BaYFeO4 (Pnma): theory against experiment

Volume. Experiment gives 13.70 Å³/atom (295 K, diffraction). Calculations give 13.76 Å³/atom with r²SCAN+U.